Relaxed structures from a DFT study of interstitial W in MoO3 (Pnma)

They can include metastable forms and reference structures, such as a clean host or a free molecule. Learned potentials proposed many of the starting structures, and made any amorphous part.

A periodic cell (Mo64O192W, charge +1, atomic moments summing to 2.8 μB), relaxed in r2SCAN+rVV10 with forces of up to 0.15 eV/Å left:
257
Lattice="0 0 -15.6142 13.7642 0 -7.8071 0 -14.7136 -7.8071" pbc="T T T"
Mo 12.314 -11.955 -27.637
O 10.652 -11.956 -27.47
O 8.162 -13.796 -27.416
O 12.831 -13.791 -27.307
O 12.832 -10.12 -27.308
Mo 8.465 -13.948 -25.698
O 10.125 -13.932 -25.598
O 10.127 -9.975 -25.6
O 12.352 -11.955 -25.369
O 12.528 -8.277 -25.441
O 6.14 -13.78 -25.334
O 8.037 -11.954 -25.319
Mo 12.136 -11.955 -23.663
Mo 12.296 -8.258 -23.717
Mo 12.347 -4.588 -23.73
O 10.639 -8.205 -23.554
O 10.691 -4.571 -23.57
O 8.357 -13.831 -23.522
O 10.398 -11.953 -23.468
O 8.358 -10.073 -23.525
O 8.148 -6.381 -23.534
O 12.715 -13.762 -23.401
O 12.716 -10.148 -23.4
O 12.866 -6.433 -23.423
O 12.895 -2.757 -23.415
O 3.12 -13.796 -23.292
O 6.274 -11.953 -23.321
W 8.137 -11.952 -23.27
Mo 1.466 -13.795 -23.114
Mo 8.36 -6.388 -21.796
Mo 8.347 -2.754 -21.787
O 10.015 -6.384 -21.621
O 12.577 -4.599 -21.551
O 10.005 -2.775 -21.624
O 6.073 -13.781 -21.454
O 3.864 -11.958 -21.513
O 12.443 -11.955 -21.534
O 6.072 -10.13 -21.454
O 12.534 -8.272 -21.543
O 7.833 -8.207 -21.51
O 5.962 -6.431 -21.482
O 7.783 -4.585 -21.472
O 12.582 -0.913 -21.545
Mo 8.483 -13.907 -21.376
O 10.137 -13.883 -21.428
O 1.243 -13.78 -21.386
O 1.243 -10.129 -21.387
Mo 8.482 -10.004 -21.379
O 10.136 -10.027 -21.428
O 3.819 -8.326 -21.349
Mo 5.495 -11.956 -21.224
O 7.938 -11.956 -21.24
Mo 5.474 -8.273 -21.183
Mo 12.31 -11.954 -19.791
Mo 12.342 -8.264 -19.812
Mo 12.352 -4.602 -19.826
Mo 12.335 -0.933 -19.826
O 10.696 -4.615 -19.666
O 10.675 -0.977 -19.691
O 10.657 -11.953 -19.563
O 10.69 -8.218 -19.611
O 8.134 -6.432 -19.614
O 8.143 -2.793 -19.599
O 8.19 -13.934 -19.515
O 12.847 -13.794 -19.513
O 0.855 -11.955 -19.501
O 5.613 -11.955 -19.46
O 12.848 -10.115 -19.513
O 8.188 -9.979 -19.515
O 0.922 -8.284 -19.516
O 5.688 -8.283 -19.455
O 12.898 -6.436 -19.515
O 12.884 -2.761 -19.516
O 3.087 -13.739 -19.374
O 3.089 -10.171 -19.378
O 3.128 -6.461 -19.376
O 5.653 -4.6 -19.436
Mo 1.43 -13.789 -19.21
Mo 1.431 -10.121 -19.212
Mo 1.472 -6.441 -19.21
Mo 8.348 -6.471 -17.884
Mo 8.384 -2.855 -17.876
O 7.886 -11.955 -17.651
Mo 8.411 -10.113 -17.653
O 10.004 -6.454 -17.705
O 10.043 -2.852 -17.728
O 5.985 -13.79 -17.555
Mo 8.413 -13.798 -17.65
O 10.068 -13.807 -17.619
O 12.568 -11.955 -17.64
O 5.983 -10.12 -17.555
O 10.066 -10.1 -17.619
O 12.576 -8.276 -17.639
O 5.954 -6.443 -17.569
O 7.787 -4.63 -17.579
O 12.578 -4.604 -17.647
O 5.985 -2.763 -17.557
O 7.885 -0.977 -17.596
O 12.528 -0.92 -17.634
O 1.189 -13.784 -17.485
O 1.191 -10.126 -17.486
O 7.798 -8.255 -17.547
O 1.241 -6.456 -17.485
O 1.254 -2.753 -17.482
O 3.749 -11.956 -17.449
Mo 5.4 -11.956 -17.418
O 3.788 -8.316 -17.44
O 3.775 -4.603 -17.419
O 3.842 -0.864 -17.425
Mo 5.444 -8.288 -17.263
Mo 5.433 -4.611 -17.26
Mo 5.496 -0.924 -17.274
Mo 12.355 -11.955 -15.915
Mo 12.356 -8.274 -15.914
Mo 12.347 -4.609 -15.923
Mo 12.295 -0.938 -15.91
O 10.691 -4.628 -15.764
O 8.139 -13.804 -15.703
O 10.697 -11.955 -15.736
O 8.137 -10.106 -15.704
O 10.7 -8.262 -15.737
O 8.122 -6.421 -15.703
O 8.149 -2.813 -15.725
O 10.638 -0.992 -15.748
O 12.881 -13.793 -15.611
O 0.785 -11.955 -15.632
O 5.65 -11.956 -15.579
O 12.882 -10.117 -15.611
O 0.87 -8.305 -15.609
O 12.896 -6.439 -15.608
O 0.955 -4.608 -15.606
O 12.865 -2.763 -15.615
O 0.942 -0.918 -15.61
O 3.05 -13.74 -15.482
O 3.051 -10.172 -15.484
O 5.651 -8.286 -15.529
O 3.105 -6.497 -15.476
O 5.66 -4.611 -15.535
O 3.137 -2.741 -15.472
O 5.73 -0.903 -15.545
Mo 1.393 -13.771 -15.312
Mo 1.394 -10.139 -15.314
Mo 1.45 -6.457 -15.308
Mo 1.481 -2.762 -15.305
Mo 8.346 -6.444 -13.979
Mo 8.362 -2.811 -13.987
Mo 8.382 -13.793 -13.901
Mo 8.381 -10.119 -13.903
O 10.038 -13.792 -13.801
O 10.037 -10.121 -13.802
O 10.004 -6.426 -13.817
O 10.017 -2.816 -13.815
Mo 5.418 -11.955 -13.704
O 7.841 -11.955 -13.744
O 12.544 -11.955 -13.739
O 7.823 -8.272 -13.679
O 12.583 -8.284 -13.738
O 7.784 -4.612 -13.665
O 12.578 -4.598 -13.744
O 5.964 -2.765 -13.673
O 7.836 -0.99 -13.703
O 12.534 -0.925 -13.737
O 1.19 -13.768 -13.582
O 6.006 -13.8 -13.635
O 3.771 -11.958 -13.601
O 1.19 -10.142 -13.584
O 6.003 -10.111 -13.636
O 1.238 -6.457 -13.581
O 5.976 -6.443 -13.649
O 1.257 -2.754 -13.579
O 3.8 -8.316 -13.497
O 3.779 -4.615 -13.527
O 3.82 -0.869 -13.539
Mo 5.458 -8.287 -13.355
Mo 5.436 -4.608 -13.356
Mo 5.475 -0.924 -13.374
Mo 12.336 -8.264 -12.018
Mo 12.352 -4.595 -12.019
Mo 12.342 -0.932 -12.005
O 10.676 -8.22 -11.883
O 10.696 -4.584 -11.859
O 8.163 -10.114 -11.803
O 8.143 -6.402 -11.793
O 8.138 -2.763 -11.808
O 10.689 -0.978 -11.806
O 0.881 -11.955 -11.712
O 5.667 -11.955 -11.673
O 0.939 -8.286 -11.709
O 12.885 -6.436 -11.709
O 0.958 -4.598 -11.706
O 12.897 -2.76 -11.707
O 0.92 -0.912 -11.708
O 3.109 -13.726 -11.572
O 3.109 -10.182 -11.576
O 5.708 -8.294 -11.617
O 3.135 -6.457 -11.566
O 5.654 -4.597 -11.629
O 3.128 -2.733 -11.568
O 5.689 -0.914 -11.646
Mo 1.451 -13.783 -11.406
Mo 1.452 -10.126 -11.407
Mo 1.479 -6.441 -11.402
Mo 1.472 -2.755 -11.402
Mo 8.466 -9.96 -10.086
Mo 8.384 -6.34 -10.07
Mo 8.351 -2.726 -10.077
Mo 5.572 -11.954 -9.901
O 10.044 -6.343 -9.922
O 10.007 -2.743 -9.898
O 7.885 -8.217 -9.792
O 5.984 -6.432 -9.75
O 7.788 -4.565 -9.772
O 12.578 -4.593 -9.84
O 5.957 -2.752 -9.762
O 12.575 -0.92 -9.832
O 1.237 -13.783 -9.679
O 1.239 -10.127 -9.681
O 6.141 -10.128 -9.723
O 1.255 -6.441 -9.677
O 1.241 -2.74 -9.677
O 7.801 -0.942 -9.74
O 3.842 -8.331 -9.621
O 3.775 -4.587 -9.613
O 3.788 -0.881 -9.629
O 3.957 -11.953 -9.535
Mo 5.496 -8.27 -9.469
Mo 5.433 -4.584 -9.454
Mo 5.445 -0.908 -9.454
Mo 12.355 -0.923 -8.107
O 8.123 -2.775 -7.896
O 10.699 -0.935 -7.93
O 0.929 -11.955 -7.805
O 0.943 -8.278 -7.804
O 0.955 -4.588 -7.798
O 0.869 -0.892 -7.8
O 3.121 -10.114 -7.678
O 5.729 -8.294 -7.739
O 3.137 -6.455 -7.668
O 5.659 -4.585 -7.729
O 3.105 -2.697 -7.665
O 5.652 -0.911 -7.72
Mo 1.467 -10.115 -7.501
Mo 1.481 -6.434 -7.499
Mo 1.45 -2.739 -7.499
O 7.824 -0.927 -5.872
O 1.258 -6.441 -5.773
O 5.976 -2.753 -5.841
O 1.236 -2.739 -5.772
O 3.778 -4.581 -5.721
O 3.801 -0.878 -5.688
Mo 5.436 -4.588 -5.549
Mo 5.459 -0.909 -5.546
O 0.958 -4.598 -3.898
O 0.938 -0.91 -3.901
O 3.135 -2.737 -3.757
O 5.709 -0.902 -3.808
Mo 1.478 -2.754 -3.593

A periodic cell (Mo64O192W, charge +3, atomic moments summing to 0.9 μB), relaxed in r2SCAN+rVV10:
257
Lattice="0 0 -15.6142 13.7642 0 -7.8071 0 -14.7136 -7.8071" pbc="T T T"
O 8.088 -13.807 -27.397
O 12.8 -13.812 -27.358
O 10.609 -11.984 -27.373
Mo 12.258 -11.974 -27.251
O 12.839 -10.112 -27.322
Mo 8.29 -13.793 -25.666
Mo 8.309 -10.114 -25.667
O 9.945 -13.769 -25.466
O 9.967 -10.153 -25.501
O 5.958 -13.797 -25.377
O 7.758 -11.955 -25.367
O 12.487 -11.965 -25.406
O 12.54 -8.26 -25.443
Mo 12.528 -4.667 -23.779
Mo 12.287 -8.345 -23.721
Mo 12.26 -11.988 -23.554
O 10.63 -8.348 -23.58
O 8.094 -13.794 -23.486
O 12.81 -13.805 -23.472
O 10.608 -11.988 -23.496
O 8.102 -10.126 -23.486
O 8.038 -6.411 -23.473
O 12.982 -2.735 -23.519
O 12.841 -10.127 -23.434
O 12.775 -6.447 -23.382
O 10.911 -4.051 -23.388
O 3.252 -13.647 -23.275
O 5.634 -11.957 -23.338
Mo 1.61 -13.749 -23.097
Mo 11.426 -2.136 -22.624
Mo 8.322 -13.808 -21.769
Mo 8.336 -10.129 -21.765
Mo 8.326 -6.46 -21.761
O 9.988 -6.399 -21.676
O 9.983 -13.82 -21.589
O 9.995 -10.111 -21.605
O 5.993 -13.796 -21.454
O 12.509 -11.976 -21.511
O 5.992 -10.121 -21.468
O 7.815 -8.275 -21.462
O 12.522 -8.303 -21.545
O 5.932 -6.441 -21.461
O 7.78 -4.577 -21.452
O 12.611 -4.476 -21.525
O 9.938 -2.631 -21.478
O 1.328 -13.75 -21.369
O 7.814 -11.965 -21.449
O 1.208 -10.151 -21.426
O 12.271 -1.147 -21.436
O 3.8 -11.946 -21.273
O 3.763 -8.318 -21.325
Mo 5.419 -8.297 -21.164
Mo 5.462 -11.956 -21.146
Mo 12.227 -11.865 -19.779
Mo 12.293 -8.226 -19.818
Mo 12.34 -4.575 -19.788
O 10.574 -11.875 -19.667
O 10.636 -8.203 -19.668
O 10.676 -4.577 -19.68
O 8.167 -13.809 -19.554
O 8.135 -10.119 -19.581
O 8.098 -6.414 -19.615
O 12.874 -6.427 -19.575
O 8.073 -2.753 -19.581
O 0.91 -11.967 -19.473
O 12.785 -10.116 -19.472
O 0.91 -8.29 -19.543
O 5.638 -4.588 -19.453
Mo 1.519 -13.801 -19.351
O 3.171 -13.799 -19.369
O 12.701 -13.83 -19.445
O 5.721 -11.956 -19.426
O 3.099 -10.124 -19.376
O 5.655 -8.294 -19.441
O 3.11 -6.473 -19.375
O 12.878 -2.775 -19.446
O 10.63 -0.908 -19.415
Mo 12.286 -0.916 -19.386
Mo 1.445 -10.126 -19.213
Mo 1.454 -6.465 -19.217
Mo 8.357 -10.106 -17.857
Mo 8.316 -6.425 -17.881
Mo 8.392 -13.801 -17.84
Mo 8.295 -2.762 -17.847
O 10.075 -13.833 -17.667
O 10.015 -10.095 -17.682
O 12.536 -8.227 -17.671
O 9.97 -6.387 -17.72
O 12.562 -4.64 -17.673
O 9.951 -2.792 -17.681
O 6.026 -13.796 -17.563
O 12.407 -12.191 -17.59
O 6.021 -10.121 -17.554
O 7.818 -8.267 -17.574
O 5.955 -6.444 -17.579
O 7.749 -4.596 -17.564
O 5.921 -2.755 -17.565
O 7.771 -0.921 -17.556
O 12.587 -0.921 -17.571
O 1.227 -13.825 -17.534
O 7.867 -11.971 -17.538
O 1.22 -10.102 -17.481
O 1.218 -6.47 -17.484
O 3.756 -4.628 -17.458
O 1.218 -2.725 -17.519
W 12.92 -13.984 -17.38
O 3.827 -11.943 -17.447
O 3.789 -8.312 -17.41
O 3.744 -0.881 -17.396
Mo 5.481 -11.952 -17.259
Mo 5.446 -8.282 -17.254
Mo 5.41 -4.606 -17.26
Mo 5.405 -0.919 -17.251
Mo 12.296 -8.203 -15.941
Mo 12.319 -4.582 -15.942
O 10.641 -8.203 -15.791
O 10.663 -4.597 -15.79
Mo 1.519 -13.803 -15.674
O 8.133 -13.817 -15.671
O 8.137 -10.098 -15.671
O 12.81 -10.091 -15.7
O 8.087 -6.438 -15.702
O 0.826 -4.613 -15.666
O 8.05 -2.762 -15.712
O 10.62 -0.914 -15.734
Mo 12.274 -0.919 -15.729
O 3.167 -13.772 -15.598
O 12.687 -13.792 -15.589
O 0.904 -11.96 -15.612
O 10.566 -11.845 -15.554
O 0.917 -8.277 -15.583
O 12.873 -6.43 -15.62
O 12.853 -2.782 -15.638
O 1.186 -0.835 -15.581
O 5.681 -11.961 -15.529
O 3.098 -10.15 -15.456
O 5.673 -8.275 -15.53
O 3.13 -6.431 -15.478
O 5.613 -4.61 -15.535
O 3.125 -2.875 -15.503
O 5.651 -0.911 -15.531
Mo 12.215 -11.812 -15.386
Mo 1.477 -2.696 -15.354
Mo 1.443 -10.145 -15.312
Mo 1.478 -6.471 -15.32
Mo 8.318 -6.434 -13.979
Mo 8.3 -2.777 -13.992
Mo 8.318 -13.778 -13.939
Mo 8.328 -10.086 -13.943
O 9.961 -2.811 -13.854
O 9.973 -13.877 -13.754
O 12.499 -8.305 -13.771
O 9.975 -6.44 -13.828
O 12.538 -4.638 -13.797
O 1.276 -13.777 -13.69
O 5.954 -13.784 -13.659
O 7.826 -11.954 -13.656
O 12.507 -11.892 -13.656
O 5.975 -10.112 -13.665
O 9.981 -10.047 -13.737
O 7.77 -4.603 -13.672
O 5.948 -2.761 -13.671
O 7.79 -0.931 -13.662
O 12.538 -0.928 -13.75
O 1.191 -10.162 -13.57
O 7.777 -8.262 -13.642
O 1.244 -6.419 -13.599
O 5.953 -6.435 -13.648
O 1.225 -2.76 -13.634
O 3.765 -11.95 -13.531
O 3.769 -8.29 -13.532
O 3.754 -4.61 -13.495
O 3.78 -0.896 -13.543
Mo 5.423 -11.931 -13.363
Mo 5.424 -8.27 -13.35
Mo 5.438 -0.924 -13.358
Mo 5.411 -4.601 -13.348
Mo 12.314 -4.694 -12.083
Mo 12.308 -8.318 -12.031
O 10.529 -1.077 -11.959
Mo 12.184 -1.083 -12.025
Mo 1.466 -13.812 -11.936
O 10.661 -4.686 -11.896
O 8.082 -10.112 -11.776
O 10.658 -8.267 -11.816
O 8.152 -6.423 -11.769
O 8.073 -2.771 -11.832
O 12.799 -2.826 -11.764
O 0.843 -12.011 -11.67
O 0.911 -8.298 -11.719
O 12.878 -6.47 -11.745
O 0.963 -4.604 -11.702
O 0.915 -0.918 -11.729
O 3.094 -13.801 -11.642
O 5.651 -11.948 -11.642
O 3.089 -10.141 -11.574
O 5.64 -8.28 -11.623
O 3.128 -6.474 -11.571
O 5.654 -4.585 -11.624
O 3.126 -2.727 -11.6
O 5.66 -0.925 -11.631
Mo 1.436 -10.127 -11.427
Mo 1.473 -6.447 -11.412
Mo 1.472 -2.761 -11.418
Mo 8.281 -2.775 -10.118
Mo 8.32 -6.43 -10.043
O 12.44 -0.942 -9.996
O 12.516 -4.679 -9.872
O 9.937 -2.831 -9.937
O 5.962 -10.11 -9.751
O 5.956 -6.435 -9.754
O 9.969 -6.354 -9.79
O 0.945 -13.889 -9.72
O 3.775 -11.964 -9.654
O 1.202 -10.147 -9.692
O 7.808 -8.268 -9.739
O 1.242 -6.462 -9.689
O 7.75 -4.589 -9.745
O 5.991 -2.752 -9.741
O 1.266 -2.742 -9.686
O 7.83 -0.929 -9.748
O 3.764 -8.291 -9.602
O 3.771 -4.587 -9.635
O 3.801 -0.909 -9.628
Mo 5.43 -11.953 -9.451
Mo 5.425 -4.601 -9.45
Mo 5.457 -0.909 -9.455
Mo 5.42 -8.278 -9.445
O 10.659 -1.051 -8.01
O 0.885 -11.994 -7.807
O 0.927 -8.287 -7.814
O 0.934 -4.61 -7.827
O 8.133 -2.763 -7.818
O 0.942 -0.936 -7.767
O 3.119 -10.144 -7.67
O 5.655 -8.277 -7.719
O 3.128 -6.434 -7.664
O 5.633 -4.586 -7.716
O 3.126 -2.766 -7.656
O 5.67 -0.918 -7.726
Mo 1.464 -10.11 -7.536
Mo 1.47 -6.434 -7.508
Mo 1.469 -2.767 -7.516
Mo 8.144 -2.761 -6.108
O 6.016 -2.757 -5.86
O 1.24 -6.438 -5.782
O 1.216 -2.793 -5.774
O 3.757 -0.907 -5.766
O 7.724 -0.922 -5.843
O 3.736 -4.591 -5.701
Mo 5.391 -4.63 -5.555
Mo 5.411 -0.885 -5.559
O 0.911 -4.612 -3.882
O 0.884 -0.915 -3.945
O 3.113 -2.744 -3.777
O 5.598 -0.919 -3.834
Mo 1.459 -2.77 -3.641

A periodic cell (Mo64O192W, charge +5, atomic moments summing to 0.9 μB), relaxed in r2SCAN+rVV10 with forces of up to 0.13 eV/Å left:
257
Lattice="0 0 -15.6142 13.7642 0 -7.8071 0 -14.7136 -7.8071" pbc="T T T"
Mo 12.369 -11.983 -27.651
O 8.066 -13.715 -27.36
O 10.722 -11.98 -27.353
O 12.87 -13.815 -27.317
O 12.868 -10.146 -27.312
O 10.055 -14.06 -25.576
Mo 8.4 -13.953 -25.631
Mo 8.403 -10.022 -25.607
O 10.056 -9.924 -25.52
O 6.013 -13.774 -25.379
O 12.598 -11.972 -25.407
O 12.496 -8.302 -25.424
O 8.206 -11.986 -25.16
O 10.596 -11.981 -23.705
Mo 12.449 -11.958 -23.716
Mo 12.305 -8.242 -23.701
Mo 12.308 -4.573 -23.746
O 8.15 -13.717 -23.597
O 10.65 -4.556 -23.624
O 8.16 -10.349 -23.506
O 10.655 -8.293 -23.471
O 8.115 -6.413 -23.499
O 12.835 -13.782 -23.41
O 5.632 -11.952 -23.386
O 12.809 -10.158 -23.404
O 12.817 -6.426 -23.431
O 12.849 -2.742 -23.448
O 3.114 -13.821 -23.236
Mo 1.456 -13.808 -23.093
W 8.784 -12.087 -23.142
Mo 8.37 -6.352 -21.782
Mo 8.341 -2.736 -21.793
O 9.821 -13.33 -21.745
O 7.67 -11.944 -21.613
O 9.757 -10.55 -21.618
O 10.025 -6.319 -21.637
O 12.505 -4.585 -21.568
O 9.994 -2.785 -21.632
O 12.598 -0.924 -21.574
O 5.732 -13.829 -21.484
O 12.415 -11.975 -21.535
O 12.578 -8.3 -21.546
O 7.914 -8.248 -21.491
O 5.96 -6.439 -21.488
O 7.788 -4.569 -21.487
O 1.213 -13.822 -21.372
O 1.252 -10.12 -21.374
O 6.088 -10.089 -21.444
O 3.769 -11.838 -21.335
O 3.74 -8.305 -21.33
Mo 5.417 -12.019 -21.193
Mo 8.166 -10.025 -21.181
Mo 5.392 -8.243 -21.19
Mo 9.217 -14.53 -20.639
Mo 12.339 -0.942 -19.86
Mo 12.324 -11.932 -19.789
Mo 12.287 -8.268 -19.831
Mo 12.308 -4.595 -19.839
O 10.619 -8.34 -19.748
O 10.678 -0.961 -19.741
O 8.118 -6.436 -19.624
O 10.655 -4.57 -19.638
O 8.127 -2.793 -19.611
O 12.891 -13.79 -19.512
O 8.204 -13.728 -19.491
O 10.678 -12.058 -19.519
O 0.9 -11.973 -19.515
O 5.686 -11.961 -19.465
O 8.111 -10.126 -19.455
O 12.824 -10.122 -19.519
O 0.927 -8.296 -19.483
O 5.649 -8.278 -19.466
O 12.803 -6.446 -19.527
O 5.664 -4.598 -19.452
O 12.861 -2.762 -19.52
O 3.11 -13.801 -19.392
O 3.124 -6.448 -19.371
O 3.116 -10.126 -19.329
Mo 1.457 -13.815 -19.203
Mo 1.46 -10.135 -19.194
Mo 1.469 -6.463 -19.211
Mo 8.342 -6.466 -17.891
Mo 8.342 -2.839 -17.89
O 12.495 -8.29 -17.658
O 9.996 -6.494 -17.724
O 9.992 -2.758 -17.697
O 6.008 -13.785 -17.568
O 12.589 -11.963 -17.644
O 5.976 -10.125 -17.552
O 10.011 -10.089 -17.592
O 7.795 -8.288 -17.591
O 5.976 -6.447 -17.58
O 12.544 -4.603 -17.64
O 5.968 -2.768 -17.573
O 7.79 -0.974 -17.572
O 12.454 -0.934 -17.645
O 1.232 -13.783 -17.469
O 9.977 -13.821 -17.509
O 7.852 -11.949 -17.494
O 1.204 -10.158 -17.465
O 1.234 -6.43 -17.487
O 7.825 -4.633 -17.548
O 1.213 -2.753 -17.524
Mo 8.324 -13.789 -17.364
O 3.751 -11.976 -17.444
Mo 8.365 -10.104 -17.426
O 3.767 -8.271 -17.413
O 3.768 -4.622 -17.416
O 3.784 -0.894 -17.417
Mo 5.404 -11.954 -17.288
Mo 5.423 -8.276 -17.265
Mo 5.423 -4.611 -17.265
Mo 5.437 -0.922 -17.269
Mo 12.341 -11.953 -15.923
Mo 12.333 -8.291 -15.924
Mo 12.313 -4.632 -15.923
Mo 12.348 -0.96 -15.93
O 10.679 -11.937 -15.758
O 10.656 -4.646 -15.766
O 10.682 -8.314 -15.698
O 8.126 -6.506 -15.698
O 8.128 -2.79 -15.695
O 8.09 -13.838 -15.573
O 12.852 -13.801 -15.625
O 0.798 -11.962 -15.585
O 5.637 -11.962 -15.554
O 8.15 -10.074 -15.599
O 12.877 -10.126 -15.612
O 0.9 -8.279 -15.62
O 12.856 -6.452 -15.607
O 0.902 -4.59 -15.616
O 12.834 -2.767 -15.594
O 0.9 -0.918 -15.641
O 10.707 -0.884 -15.584
O 3.095 -13.781 -15.46
O 3.101 -10.133 -15.468
O 5.669 -8.287 -15.538
O 5.672 -4.609 -15.542
O 3.096 -2.759 -15.511
O 5.68 -0.93 -15.539
O 3.106 -6.422 -15.445
Mo 1.442 -13.818 -15.31
Mo 1.448 -10.085 -15.31
Mo 1.45 -6.415 -15.304
Mo 1.445 -2.751 -15.304
Mo 8.353 -6.507 -13.975
Mo 8.352 -2.892 -13.986
O 12.509 -11.974 -13.757
O 10.006 -6.483 -13.807
O 10.013 -2.863 -13.79
O 5.963 -13.789 -13.657
Mo 8.367 -13.791 -13.701
O 10.019 -13.745 -13.707
O 7.823 -11.961 -13.697
O 10.027 -10.185 -13.696
O 5.976 -10.131 -13.656
Mo 8.375 -10.143 -13.74
O 12.582 -8.304 -13.734
O 5.971 -6.454 -13.658
O 7.819 -4.662 -13.659
O 12.532 -4.612 -13.715
O 6.076 -2.753 -13.679
O 8.061 -0.905 -13.675
O 12.588 -0.906 -13.68
O 1.208 -13.818 -13.583
O 1.218 -10.116 -13.586
O 7.823 -8.308 -13.597
O 1.204 -6.44 -13.584
O 1.251 -2.749 -13.578
O 3.748 -11.947 -13.511
O 3.769 -8.284 -13.509
O 3.808 -4.551 -13.517
O 3.718 -1.08 -13.478
Mo 5.402 -11.955 -13.375
Mo 5.423 -8.286 -13.356
Mo 5.462 -4.601 -13.361
Mo 5.369 -0.948 -13.383
Mo 12.332 -8.319 -12.02
Mo 12.297 -4.681 -11.997
Mo 12.538 -0.929 -11.976
O 10.6 -0.627 -11.984
O 10.672 -8.293 -11.887
O 8.131 -6.459 -11.769
O 10.642 -4.691 -11.836
O 8.131 -2.733 -11.806
O 0.922 -11.945 -11.727
O 8.109 -10.202 -11.728
O 0.901 -8.274 -11.705
O 12.857 -6.469 -11.695
O 0.891 -4.607 -11.715
O 12.711 -2.727 -11.717
O 0.923 -0.935 -11.673
O 5.685 -0.924 -11.665
O 3.107 -13.818 -11.594
O 5.666 -11.964 -11.64
O 3.121 -10.089 -11.558
O 5.673 -8.3 -11.628
O 3.102 -6.43 -11.567
O 5.691 -4.6 -11.635
O 3.103 -2.81 -11.512
Mo 1.456 -13.747 -11.408
Mo 1.465 -10.084 -11.401
Mo 1.448 -6.434 -11.397
Mo 1.448 -2.781 -11.378
Mo 8.352 -6.406 -10.051
Mo 8.349 -2.749 -10.071
O 10.006 -6.472 -9.876
O 12.566 -4.582 -9.859
O 10.008 -2.695 -9.927
O 12.41 -0.899 -9.867
O 6.017 -10.166 -9.767
O 7.846 -4.581 -9.764
O 5.979 -2.761 -9.769
O 7.808 -0.903 -9.8
O 1.251 -13.792 -9.689
O 1.227 -10.128 -9.683
O 7.812 -8.281 -9.705
O 5.992 -6.455 -9.749
O 1.224 -6.43 -9.67
O 1.2 -2.776 -9.65
O 3.709 -11.978 -9.626
O 3.799 -8.295 -9.612
O 3.786 -4.622 -9.605
O 3.779 -0.91 -9.635
Mo 5.363 -11.969 -9.5
Mo 5.452 -8.301 -9.458
Mo 5.44 -4.61 -9.459
Mo 5.434 -0.928 -9.478
Mo 12.304 -0.909 -8.107
O 8.111 -2.706 -7.907
O 10.66 -0.905 -7.854
O 0.921 -11.971 -7.788
O 0.914 -8.288 -7.812
O 0.92 -4.604 -7.771
O 0.871 -0.922 -7.805
O 3.109 -10.111 -7.685
O 5.679 -8.317 -7.726
O 3.115 -6.461 -7.654
O 5.675 -4.594 -7.734
O 3.101 -2.759 -7.662
O 5.666 -0.908 -7.749
Mo 1.458 -10.127 -7.488
Mo 1.46 -6.462 -7.49
Mo 1.45 -2.786 -7.498
O 5.97 -2.743 -5.867
O 1.231 -6.461 -5.762
O 1.219 -2.726 -5.759
O 7.835 -0.912 -5.795
O 3.769 -4.583 -5.714
O 3.757 -0.926 -5.716
Mo 5.425 -4.581 -5.563
Mo 5.413 -0.913 -5.561
O 0.918 -4.596 -3.916
O 0.798 -0.929 -3.893
O 5.654 -0.911 -3.832
O 3.15 -2.764 -3.735
Mo 1.496 -2.81 -3.619
